DFT results

1. SrZn2N2 (space group P-3m1, trigonal): WC computed band gap 0.48 eV [lab value: band gap 1.6 eV (powder)]
2. InAl3P3Sb (space group P3m1), on the lattice of GaAl3P3Sb: TASK computed smallest direct gap 1.499 eV
3. ScBiO2I2 (space group P4mm, tetragonal), with the lattice vectors of YBiO2I2: HSE06+D3(BJ) (remark: without LO-TO splitting) highest zone-center phonon 481 cm-1
4. Mg6S5 (space group C2/m): r²SCAN hole mass (harmonic mean over directions) 0.639 m_e
5. Ba2CdH6 (space group Fm-3m, cubic): PBEsol+D3(BJ) elastic constant C44 30.27 GPa, Poisson's ratio (Hill average) 0.224, longitudinal speed of sound in a polycrystal 3.938 km/s, transverse speed of sound in a polycrystal 2.347 km/s, elastic Debye temperature 322.4 K
6. Ba4ZnAu (space group P4/mmm, tetragonal): MACE-MPA-0 (machine-learned potential) volume 44.4 Å³/atom
7. Cd3ZnO4 (space group R3m, rhombohedral): PBE0+SOC computed smallest direct gap 1.776 eV [lab value: Cd3ZnO4 (alloy, Fm-3m): optical gap 2.8 eV]
8. MgZnSSe (space group Pmm2, orthorhombic), 1 GPa: HSE06 computed band gap 3.24 eV
9. hexagonal close-packed Ti, (10-10)-plane biaxial strain: -2.4%: PET-MAD-S 1.6 (machine-learned potential) (remark: without LO-TO splitting) highest zone-center phonon 203 cm-1
10. TaVMo2 (space group C2/m, monoclinic): GGA-PBEsol resistivity at 300 K 6.4 μΩ cm
11. Al2SnGeSe3S (space group Cm, monoclinic): OFR2 formation energy -0.59 eV/atom
12. Ba2RuZnO6 (space group Fm-3m): MACE-MPA-0 (machine-learned potential) (remark: not the ground state) volume 13.8 Å³/atom